DFT results

r2SCAN+rVV10 gives an iodine-on-selenium substitution (ISe) in trigonal ordered ZnS₀.₅Se₀.₅ (space group P3m1, trigonal) (25% I-doped, under +1% (0001) epitaxial strain) a theoretical width of the largest electronic gap close to EF of 1.928 eV and a theoretical energy of the lowest unoccupied state relative to the highest occupied state of 0.000 eV.

PBEsol gives monoclinic yttrium niobium oxide (YNbO₄) (space group P2₁, monoclinic) an average bond length from Nb to its 7 closest atoms of 2.061 Å.

r2SCAN gives a (0001) film of ReFe3 (about 10 Å thick ({0001} on the underlying hexagonal axes), with Ir for the outermost Fe) (remark: doubtful) a density of states N(E) averaged over approximately EF ± 0.2 eV of 0.774 states/eV per atom.

PBE gives a zinc-on-bismuth substitution (ZnBi) (site 2 of 2) in triclinic sodium silver bismuth sulfide (Na₂AgBi₃S₆) (space group P1̄, triclinic) (site fraction 1/6) an a of 3.950 Å, a unit-cell parameter b of 7.165 Å, a unit-cell edge length c of 10.51 Å, an average bond length at the dopant site (6 nearest neighbors) of 2.654 Å and a ΔV/V (per-atom volumes) of -3.364 %.

mBJ gives SrCaAu4O8 (space group I-4) a directionally averaged hole effective mass (harmonic mean) of 1.442 m_0.

LAK predicts that an ultrathin sheet of rhombohedral Sb₂Se₂SnTe₂ (space group R3m, rhombohedral) (layer number N = 1) (remark: doubtful) has an ionization potential of 5.11 eV.

PBE gives a (100) slab of orthorhombic ordered TaAs₀.₅P₀.₅ (space group Imm2, orthorhombic) (film thickness 5.1 Å) an electron work function of 4.67 eV.

PBE gives an ultrathin sheet of hexagonal hafnium selenide (HfSe₂) (space group P6₃/mmc, hexagonal) (N = 2 layers) an EA of 5.57 eV.

PBE gives a (010) slab of orthorhombic Ge₂N₂O (space group Cmc2₁, orthorhombic) (film thickness 11.7 Å) a γ_surf of 1.45 J/m2.

PBEsol predicts that a (101̄0) slab of rhombohedral MgAg intermetallic (space group R3̄m, rhombohedral) (film thickness 6.1 Å) has a γ_surf of 0.93 J/m2.

LDA predicts that monoclinic titanium tin selenide (TiSnSe₄) (space group P2/m, monoclinic) (remark: doubtful: it includes the strain energy of another functional's geometry) has a formation energy from the elements of -0.67 eV per atom.

PET-OMat-S (machine-learned potential) gives a (010) slab of orthorhombic platinum palladium silicide (PtPd₅Si₃) (space group Amm2, orthorhombic) (film thickness 11.2 Å) a γ_surf of 1.36 J/m2.

PBE predicts that a (100) slab of monoclinic tin platinum telluride (SnPtTe₄) (space group C2/m, monoclinic) (film thickness 5.5 Å) has an ionization potential of 4.84 eV.

PBEsol predicts that a barium-on-rubidium substitution (BaRb) (site 2 of 3) in monoclinic rubidium copper oxide (Rb₃CuO₂) (space group P2₁/c, monoclinic) (site fraction 1/12) has a theoretical width of the largest electronic gap close to EF of 1.201 eV and a theoretical energy of the lowest unoccupied state relative to the highest occupied state of 0.000 eV.

When ThPd (Pnma) is measured, a = 7.249, b = 4.571, c = 5.856 Å (diffraction, on the paper's own axes). r2SCAN predicts that orthorhombic ThPd intermetallic (space group Pnma, orthorhombic) has an a of 7.307 Å, a unit-cell parameter b of 4.577 Å and a unit-cell edge length c of 5.843 Å.

PBEsol gives a (112̄0) slab of rhombohedral ordered ZnS₀.₅Te₀.₅ (space group R3m, rhombohedral) (film thickness 6.1 Å) an ionization potential of 5.52 eV.

PBE+D3(BJ) gives neutral antisite strontium on the tin sublattice (SrSn) in tetragonal SrAg₂Sn₂ intermetallic (space group I4/mmm, tetragonal) (supercell of 25 atoms) a density of states N(E) averaged over approximately EF ± 0.4 eV of 0.342 states/eV per atom.

LDA gives a silver-on-magnesium substitution (AgMg) in hexagonal Br₃Cs₂I₃Mg₂ (space group P6̄m2, hexagonal) (site fraction 1/6) a total magnetic moment per cell of 0.999 μB and a maximum site-projected spin moment of 0.180 μB.

PBE0@PBE predicts that a sheet of MgPb3I8 (space group P2/m) (1 layer) has a theoretical min. direct gap of 4.145 eV.

LDA gives a copper-on-nickel substitution (CuNi) in monoclinic cobalt platinum nickel silicide (CoPt₂NiSi₄) (space group Pm, monoclinic) (site fraction 1/4) (remark: doubtful: it includes the strain energy of another functional's geometry) a substitution energy of 1.37 eV.

When Pt2Si (I4/mmm) is measured, the formation enthalpy is -213.4 kJ/mol. PBE gives tetragonal Pt₂Si (remark: doubtful: it includes the strain energy of another functional's geometry) a formation energy from the elements of -0.71 eV per atom.

PBE0 predicts that orthorhombic BiNa₂SbSe₄ (space group Imma, orthorhombic) has a theoretical band gap Eg of 2.19 eV.

PBEsol predicts that a tellurium-on-arsenic substitution (TeAs) (site 1 of 3) in rhombohedral ordered GaP₀.₂₅As₀.₇₅ (space group R3m, rhombohedral) (8.33% Te doping) has an a of 4.000 Å, a unit-cell edge length c of 39.17 Å, an average bond length at the dopant site (4 nearest neighbors) of 2.670 Å and a ΔV/V (per-atom volumes) of 2.781 %.

PBEsol gives a (100)-oriented slab of zirconium oxide (ZrO₂) (around 10 Å in thickness) an ionization potential of 7.34 eV.